First-principles data

- Al4GeO8 [P21/c]: DFT-HSE06 calculated lowest direct bandgap 5.94 eV, ρ 4.57 g/cc, decomposition energy ΔEd (compound minus competing phases) 40 meV/atom [experiment: Al4GeO8 (phase not stated): density 3.63 g/cm³]
- monoclinic Be2Zn3SiP2Se4 [No. 8]: DFT-r2SCAN E_f -0.66 eV per atom
- cubic Be4SiN4 [No. 215]: DFT-r2SCAN bulk modulus B 250 GPa
- orthorhombic I: DFT-HSE06 calculated Eg 1.68 eV [experiment: band gap 1.3 eV]
- orthorhombic Fe3ZrSc2Ge3 [No. 62]: DFT-PBEsol V/N 15.0 Å^3/atom
- orthorhombic Ru3YP4 [No. 63]: r2SCAN+rVV10 V/N 15.6 Å^3/atom
- SrCd2Te2O7 [C2]: DFT-r2SCAN ρ 6.03 g/cc, decomposition energy ΔEd (compound minus competing phases) 82 meV/atom, cohesive energy (E_coh) 3.90 eV per atom
- CuGa2Si2 [P-4m2]: DFT-r2SCAN net spin moment 0.00 μB per atom
- VO2 [I41/amd]: r2SCAN+U spin-spiral stabilization energy relative to the most stable collinear configuration 0.0 meV per magnetic atom, spin rotation per unit length along the spiral propagation direction 0 ° per nm, spin-spiral turn angle between the closest neighbors that turn, measured from collinear alignment 0.00 degrees, portion of the energy cost of twisting the magnetic order offset by frustrated couplings 60 %
- triclinic Cd5TiK [No. 2]: DFT-r2SCAN E_f -0.04 eV per atom
- orthorhombic HgTiNa [No. 57]: DFT-r2SCAN largest atomic magnetic moment 0.82 μB, magnetisation μ0M 0.00 T, spin polarization ratio at the Fermi energy (absolute value) 0.00 %, energy of the lowest non-ferromagnetic order relative to the ferromagnetic state -12 meV per magnetic atom
- cubic Ni3Co5 [No. 224], double counting: fixed, bands: pbesol, kelvin: 600: PBEsol+DMFT at 600 K with a fixed double counting, paramagnetic DMFT-calculated electronic gap of the paramagnet 0.0 eV, correlation-induced mass enhancement calculated with DMFT 4.09, DMFT electronic specific heat coefficient per formula unit 433.5 mJ/(mol K²), largest long-lived local moment of the paramagnet along a single axis from dynamical mean-field theory 1.34 μB, largest DMFT instantaneous on-site magnetic moment (z component) 1.78 μB
- trigonal Au3LaC3 [No. 156]: PET-MAD, harmonic, on a structure that the potential relaxed and DFT didn't lowest Γ-point optical phonon frequency from a machine-learned potential (negative if imaginary) -9 1/cm, ML-potential frequency of the top Gamma-point phonon excluding the LO shift 1605 1/cm, lowest phonon frequency at cell-doubling wavevectors from a machine-learning potential (negative if imaginary) -26 1/cm, most negative phonon frequency (MLIP, 0 if no imaginary modes) -26 1/cm, maximum phonon frequency (machine-learning potential) 1648 1/cm
- tetragonal Au7Fe2Nb [No. 129]: DFT-r2SCAN E_f -0.02 eV per atom
- tetragonal AlGaCo [No. 99]: DFT-r2SCAN net spin moment 0.00 μB per atom
- CuFeRu2O6 [Ibca]: r2SCAN+U largest atomic magnetic moment 3.86 μB, magnetisation μ0M 0.11 T, spin polarization ratio at the Fermi energy (absolute value) 100 %, energy of the lowest non-ferromagnetic order relative to the ferromagnetic state -84 meV per magnetic atom
- tetragonal Fe5B2P [No. 140], (001) facet: DFT-r2SCAN electron work function 4.84 eV
- Y2RuO6 [C2]: DFT-r2SCAN (remark: the magnetic order is undecided) net spin moment 0.22 μB per atom
- rhombohedral Re2W3B4C3 [No. 160]: DFT-r2SCAN calculated Eg 0.00 eV
- orthorhombic TiFe2Si [No. 63]: DFT-r2SCAN bulk modulus B 244 GPa
- orthorhombic Co2Sr3O6 [No. 68]: r2SCAN+U ρ 5.25 g/cc, decomposition energy ΔEd (compound minus competing phases) -6 meV/atom
- monoclinic NbAu2BaS4 [No. 4]: DFT-r2SCAN calculated Eg 0.00 eV
- orthorhombic MoAlBeO4 [No. 62]: r2SCAN+U ρ 4.87 g/cc, decomposition energy ΔEd (compound minus competing phases) -14 meV/atom
- tetragonal Zr8Ba8O23 [No. 123], NM calculation: DFT-r2SCAN E_f -3.51 eV per atom